Q: What does HSE give for the O5 Sc2 Zn2 (10-10) surface (P-3m1) (11.0 Å slab)?
A: The valence band maximum below the vacuum level is 6.6 eV.

Q: What does PBEsol+DMFT give for a substitutional arsenic impurity at the iron site (next to 4 Fe and 4 Si) in gupeiite (Fe3Si) (1/24 substitution)?
A: The highest long-lived on-site d-electron moment in the paramagnetic (PM) phase is 2.363 μ_B and the largest instantaneous d-shell magnetic moment is 2.622 μ_B.

Task: estimate the GGA-PBEsol result for the As2 Ca2 Pt1 (001) surface (C2/m) (9.6 Å slab).
Answer: work function φ 4.3 eV

Task: estimate the PET-OMat-S (machine-learned potential) result for a neutral Sb-on-Si antisite in Ni9Si2Sb (P4/mmm) (48-atom cell, from the pure elements).
Answer: formation enthalpy 1.4 eV

Task: estimate the GGA-PBEsol result for a two-dimensional crystal of CuC4N2H4Cl2.
Answer: valence band maximum below the vacuum level 5.3 eV

Q: What does GGA-PBEsol give for the Ag9 Cu1 (101) surface (P4/m) (6.8 Å slab)?
A: The work function φ is 4.3 eV.

Task: estimate the GGA-PBEsol result for BaCa4Mg (P4/mmm).
Answer: near-Fermi-level density of states (DOS, window half-width ≈ 0.4 eV) 1.224 states/eV per atom

Task: estimate the SevenNet-0 (machine-learned potential) result for a neutral nickel antisite on the tungsten site in Ni1 Ru2 W1 (P4/mmm) (relative to the pure elements, supercell of 32 atoms).
Answer: formation enthalpy 1.1 eV

Q: What does PET-OMAD-S (machine-learned potential) give for Al1 In1 S4 Sc8 Se2 (C2/m)?
A: The bulk modulus B is 83 GPa.

Task: estimate the r²SCAN result for a neutral magnesium self-interstitial in Ca1 Mg6 Y2 (P-31m) (supercell size: 54 atoms).
Answer: maximum displacement of a host atom from its unrelaxed position 1.579 Å

Q: What does GGA-PBEsol give for a neutral gold antisite on the silver site (next to 6 Ag and 6 In) in Ag5 Au3 In4 (P3m1) (relative to the pure elements, supercell of 48 atoms)?
A: The formation enthalpy is -0.2 eV.

Q: What does evGW0@r²SCAN give for a substitutional chlorine impurity at the bromine site (site 1 of 3) in Br6 K2 Te1 (P21/c) (4.17% Cl doping)?
A: The theoretical largest eigenvalue gap in the neighborhood of the Fermi level is 4.282 eV and the theoretical gap between the highest occupied and lowest unoccupied levels is 4.282 eV.
Experiment gives undoped Br6 K2 Te1 (P21/c) an optical gap of 2.17 eV (optical).

Task: estimate the rev-vdW-DF2 result for a neutral C interstitial in Sc2AuAl3 (R-3m) (24-atom cell, from the pure elements) (remark: doubtful: it includes the strain energy of another functional's geometry).
Answer: formation enthalpy 1.2 eV

Q: What does BEEF-vdW give for Pt3 Rh1 (R-3m) (remark: doubtful: it includes the strain energy of another functional's geometry)?
A: The heat of formation is 0.0 eV per atom.

Q: What does DFT-LDA give for a substitutional copper impurity at the nickel site in Ni1 Zr3 (Cmcm) (1/6 substitution) (remark: doubtful: it includes the strain energy of another functional's geometry)?
A: The ΔE_sub is 0.7 eV.

Q: What does GGA-PBEsol give for a (11-20) slab of Pd1 Se2 Sn1 (thickness t ≈ 8 Å (ordered-cell indices))?
A: The a is 6.611 Å, the lattice parameter b is 6.809 Å, the average nearest-neighbor distance ⟨d_NN⟩ is 2.582 Å and the thickness excluding van der Waals radii is 5.874 Å.